Calculated properties

When KBr2 (potassium bromide) (space group No. 12) is calculated with PBEsol, the atomic volume is 40.5 Å^3/atom.
We ran PBEsol on Cs2ThBr5I (space group No. 107) (-0.8% uniaxial strain along [100]) and found that its atomic volume is 39.8 Å^3/atom.
We ran HSE06 on YMgLa2 intermetallic (space group No. 225) and found that its atomic volume is 33.7 Å^3/atom.
We ran PBEsol on BAl2N3 (space group No. 9) and found that its atomic volume is 8.8 Å^3/atom.
We ran rVV10 on CuCN2 (space group P21/c) and found that its atomic volume is 10.6 Å^3/atom. In experiments on CuCN2 (Cmcm), the volume is 10.86 Å³/atom (diffraction).
When ScGa3 (space group Fm-3m) is calculated with HSE06, the atomic volume is 18.6 Å^3/atom. In experiments on ScGa3 (Pm-3m), the volume is 17.17 Å³/atom (diffraction).
We ran MACE-MPA-0 (machine-learned potential) on InGa3P3Sb (space group R3m) and found that its atomic volume is 24.1 Å^3/atom.
We ran PET-OMAD-S (machine-learned potential) on CsKLi2Sn2S4 (space group No. 8) and found that its atomic volume is 26.9 Å^3/atom.
We ran HSE06 on titanium arsenide (TiAs) (space group No. 194) and found that its atomic volume is 16.9 Å^3/atom.
We ran r2SCAN+D3(BJ)-ATM on CaHgO2 (calcium mercury oxide) (space group No. 194) and found that its atomic volume is 17.1 Å^3/atom.
When RuGa2Al6 intermetallic (space group No. 189) is calculated with HSEsol, the atomic volume is 15.7 Å^3/atom.
We ran PBEsol on wolframite-type nickel molybdate (-3% biaxial strain in the (001) plane) (remark: not the ground state) and found that its atomic volume is 9.9 Å^3/atom.